Formula & Space group & Case & Theory & Remark & V/N [Å^3/atom] & lab value \\
\hline
PdNiSn & P4/nmm & - & AM05 & - & 15.5 & - \\
Mn3Pt2 & P4/mmm & +1% uniaxial strain along [100] & r²SCAN & not the ground state; doubtful & 15.1 & - \\
ZrVI$_6$ & P$\bar{3}$1m, no. 162 & at 2 GPa & PET-OMat-S+D3(BJ) (machine-learned potential) & not the ground state & 32.1 & - \\
PtSnSe & Pca2$_1$, no. 29 & - & PBEsol & - & 20.5 & - \\
CsPH$_2$ & Imm2, no. 44 & - & r²SCAN & - & 26.8 & - \\
ordered In$_{0.8}$Ga$_{0.2}$P & R3m, no. 160 & - & PET-MAD-S 1.6 (machine-learned potential) & - & 24.6 & - \\
CrCu$_4$In & F$\bar{4}$3m, no. 216 & - & PBEsol & - & 13.4 & - \\
Cs$_4$Au$_3$Ag & Pmm2, no. 25 & - & HSE06 & - & 43.3 & - \\
LaSeAt & R-3m & - & rVV10 & - & 39.2 & - \\
Cd$_2$OTe & P3m1, no. 156 & at 1 GPa & r²SCAN & - & 24.0 & - \\
RuCuO$_3$ & Pmmm, no. 47 & - & HSE06 & - & 11.1 & - \\
MgHg$_2$Zn$_3$S$_6$ & P3m1, no. 156 & - & LDA & - & 21.1 & - \\
Cs$_3$F$_2$I & P$\bar{3}$m1, no. 164 & - & r²SCAN & - & 35.1 & - \\
Ag2SnSe2Te & Cmc21 & - & PET-OMat-S (machine-learned potential) & - & 30.6 & - \\
Al2Ir & Pmmm & - & BEEF-vdW & - & 14.5 & - \\
beta-Sn & I4$_1$/amd, no. 141 & - & GFN1-xTB (tight binding) & - & 22.3 & volume 27.06 Å³/atom (298 K, diffraction) \\